Crystal; Symmetry; Case; Functional; Remark; Result; observed
TiGeN2O; Cc; -; AM05; -; calculated band-gap energy 2.57 eV; -
ScGeNO2; Imma; -; hybrid DFT (HSE06); -; calculated band-gap energy 2.53 eV; -
GaZnPd4Sc2; P4/mmm; -; DFT (PBEsol); -; lowest ω_opt(Γ) (< 0 if imaginary) 72.13 cm-1; -
CdBaO2; P3_121; -; WC; -; atomic volume 19.4 A^3/atom; CdBaO2 (Pnma): volume 16.86 Å³/atom (diffraction)
La2O2Te (lanthanum oxytelluride); P-3m1; -; SevenNet-l3i5 (machine-learned potential); -; "arithmetic mean of the Voigt and Reuss shear moduli 33.46 GPa; modulus of elasticity (Hill average) 86.20 GPa; C11 109.4 GPa; C12 48.06 GPa; C13 45.59 GPa; C33 112.5 GPa"; -
GaMg2Ge; Amm2; -; PET-MAD-S 1.6 (machine-learned potential); -; "arithmetic mean of the Voigt and Reuss shear moduli 32.38 GPa; modulus of elasticity (Hill average) 81.67 GPa; Poisson's ratio (Voigt–Reuss–Hill average) 0.261; speed of sound (longitudinal, polycrystalline) 4.974 km s⁻¹; polycrystalline transverse sound velocity 2.829 km s⁻¹; Debye temperature ΘD from the average sound velocity 347.3 K"; -
cubic aluminum arsenide; -; -; PBEsol on HSE06 bands + SOC; -; "electron mobility averaged over all directions at 300 K 476.2 cm2/V·s; direction-averaged hole drift mobility at 300 K 201.1 cm2/V·s"; electron mobility 180 cm²/(V s) (cubic, 300 K), hole mobility 100 cm²/(V s) (approximate)
SrAl2S4; I422; +1.6% biaxial strain in the (110) plane; DFT (r2SCAN); without LO-TO splitting; highest Γ-point phonon frequency 506 cm-1; -
ScBiS; P4/nmm; -; DFT (r2SCAN); without LO-TO splitting; highest Γ-point phonon frequency 312 cm-1; -
ZnIr3Sc2; P-3m1; -; DFT (r2SCAN); -; "cell parameter a 4.458 Å; lattice parameter c 5.397 Å; ρ 13.09 g/cm^3; average nearest-neighbor distance ⟨dNN⟩ 2.664 Å"; -
FeMgO4; Pnc2; -; MACE-MPA-0 (machine-learned potential); -; atomic volume 10.7 A^3/atom; -
SnIn2ZnO6; R3; +2.4% uniaxial strain along [0001]; DFT (r2SCAN); -; strain averaged over the two transverse directions -0.546 %; -
W5Nb3; Pmm2; -; DFT (PBEsol); -; E_f 0.07 eV per atom; -
WV; Pm-3m; -; hybrid DFT (HSE06); -; atomic volume 14.3 A^3/atom; -
AlZnNO; Pmc2_1; -; DFT (PBEsol); -; "lowest ω_opt(Γ) (< 0 if imaginary) 102.0 cm-1; lattice thermal conductivity at 300 K, averaged over x, y and z 24.97 W/(m·K); average lattice thermal conductivity of the isotopically pure crystal at 300 K 26.00 W/(m·K)"; -
IrIn2; Fm-3m; -; hybrid DFT (HSE06); -; "density of states N(E) averaged over approximately EF ± 0.2 eV 0.423 states/eV per atom; average band velocity magnitude at EF 9.858 10⁵ m/s"; -
AgCsSe; P6_3/mmc; -; BEEF-vdW; -; atomic volume 34.9 A^3/atom; -
ZrNbC; P-62m; -; hybrid DFT (HSE06); -; calculated band-gap energy 0.00 eV; -
SiSO; I2_12_12_1; -; GAM; -; total (electronic + ionic) dielectric constant 5.8; -
Pt2FeZr; C2/m; -; DFT (r2SCAN); -; atomic volume 15.7 A^3/atom; -
MnRuTe4; P2/m; -; vdW-DF-cx; -; net magnetization 0.50 μB per atom; -
tetragonal scheelite BiVO4; I41/a; -; DFT (r2SCAN); -; "cell parameter a 5.121 Å; lattice parameter c 11.62 Å; ρ 7.059 g/cm^3; average nearest-neighbor distance ⟨dNN⟩ 1.841 Å; minimum first-shell coordination distance d_min of O 1.723 Å; maximum first-shell bond length around oxygen 1.723 Å"; "a = 5.147, c = 11.722 Å (tetragonal scheelite type); BiVO4 (pucherite, Pbcn): density 6.69 g/cm³"
Al5PAsSb3; R3m; -; SCAN+rVV10; -; direction-averaged hole mass mh (harmonic mean) 0.235 m_0; -
Mo3CrV6; Amm2; -; DFT (PBEsol); -; "density of states N(E) averaged over approximately EF ± 0.4 eV 1.065 states/eV per atom; arithmetic mean of the Voigt and Reuss shear moduli 49.86 GPa; modulus of elasticity (Hill average) 139.4 GPa; highest Γ-point phonon frequency of the simulation cell 301.6 cm-1; V3Cr2–V3Mo2 mixing energy (I4/mmm endmembers as reference) 14.15 meV atom⁻¹; Poisson's ratio (Voigt–Reuss–Hill average) 0.398"; -